Calculated properties

* ZnGaInO4 [R3m]: HSE06 calculated smallest direct gap 3.012 eV; vs lab value: ZnGaInO4 (R-3m): band gap = 3.27 eV (powder, optical gap)
* PbO2 [I41/amd], +1.5% biaxial strain parallel to (100): r²SCAN energy relative to the unstrained cell 4.366 meV/atom, mean in-plane stress, positive in tension 2.808 GPa
* Mg4RbSb3 [P4/mmm], at p = 4 GPa: HSE06 volume 28 Å³/atom
* SbNO [Cc]: GW (G0W0@r2SCAN) calculated smallest direct gap 3.482 eV
* ZnMg4S5 [I-4m2]: r2SCAN+rVV10 hole mass (harmonic mean over directions) 0.817 m_e
* Ru3WTaTi [P3m1]: optB86b-vdW volume 15 Å³/atom
* Al3Pt2Y [P6/mmm]: PET-OMAD-S (machine-learned potential) volume 17 Å³/atom
* TaHf3As [Pm-3m]: PBEsol bulk modulus 128 GPa
* NbYS4 [P2/c]: optB88-vdW mean electron effective mass 1.20 m_e
* MnNa3H6 [R-3], -3.6% biaxial strain parallel to (11-20): PBEsol largest spin moment on one atom 1.662 μB, energy relative to the unstrained cell 5.788 meV/atom, mean in-plane stress, positive in tension -2.648 GPa
* Ba2Cl5 [Ibam]: r²SCAN volume 28 Å³/atom
* Li4BaAs2 [R-3m]: PET-OMat-S (machine-learned potential) shear modulus (Hill average) 28.58 GPa, Young's modulus (Hill average) 66.98 GPa, elastic constant C11 79.26 GPa, elastic constant C12 15.05 GPa, elastic constant C13 9.37 GPa, elastic constant C33 80.03 GPa
* GaInB2N4 [Amm2], +2.4% [010] uniaxial strain: r2SCAN+D3(BJ)-ATM calculated band gap 2.2 eV
* Hf2SnSiO8 [P2/m]: PBEsol bulk modulus 221 GPa
* SnCa2O4 [Pbam]: r2SCAN+D3(BJ) volume 13 Å³/atom; vs lab value: volume = 13.02 Å³/atom (diffraction)
* AlRuCl6 [R-3m], under uniaxial strain of +2% in the [0001] direction, other dimensions fixed: HSE06 (remark: not the ground state) calculated band gap 2.3 eV
* HgCd3Se4 [Cm]: PBEsol volume 28 Å³/atom
* GaNi6Ta [P4/mmm]: rev-vdW-DF2 calculated band gap 0.0 eV
* Cd2SrO3 [Immm], at the lattice parameters of SrZn2O3: r2SCAN+D4 (remark: without LO-TO splitting) highest zone-center phonon frequency 801 cm-1
* Na2InAlSeS3 [P1]: r²SCAN mean electron effective mass 0.32 m_e
* Sn2SiGe2 [R3m], at p = 2 GPa: HSE06 volume 26 Å³/atom
* ScLuSe2O6F2 [Pm]: PBEsol static dielectric constant 10
* full-Heusler AlFeCo2, biaxially strained by -3% in the (001) plane, cell otherwise fixed: HISS net magnetic moment 1.3 μB/atom; vs lab value: unstrained AlFeCo2 (Fm-3m): saturation moment per atom = 1.35 μB (polycrystal, 4.2 K, SQUID magnetometry)
* r-BS [R-3m]: r2SCAN+rVV10 (remark: without LO-TO splitting) highest zone-center phonon frequency 1047 cm-1; vs lab value: highest zone-centre phonon = 1047 cm⁻¹ (rhombohedral, gamma-GaS type, powder, 300 K, Raman spectroscopy)
* GaIn2Cd3P3Se3 [Cm], biaxially strained by +1.6% in the (010) plane, cell otherwise fixed: DD-r2SCANH calculated band gap 1.4 eV
* PtAu3 [I4/mmm]: HSE06 calculated band gap 0.0 eV
* Fe4Y2Si3Ge [Amm2]: PET-OMat-S (machine-learned potential) transverse speed of sound in a polycrystal 3.449 km/s, elastic Debye temperature 461.5 K
* LaAg [Pm-3m]: PBEsol elastic constant C44 23.79 GPa, Poisson's ratio (Hill average) 0.383, longitudinal speed of sound in a polycrystal 3.144 km/s, transverse speed of sound in a polycrystal 1.369 km/s, elastic Debye temperature 154.6 K; vs lab value: C44 = 20.9 GPa (270 K, elastic constant measurement), Debye temperature = 125 K (cubic, calorimetric)
* SnPb3STe3 [R3m], -1% [0001] uniaxial strain: r²SCAN calculated band gap 0.7 eV
* Zn3CdS2Se2 [Amm2]: LDA bulk modulus 73 GPa
* Pt3CaB [P-6m2]: vdW-DF-C09 calculated band gap 0.0 eV
* LaTi2InC [P4/mmm]: r²SCAN density 5.978 g/cm³, mean distance to the nearest neighbour 2.467 Å, lattice constant a 4.427 Å, lattice constant c 5.122 Å, mean distance from the In site to its 12 nearest neighbours 3.300 Å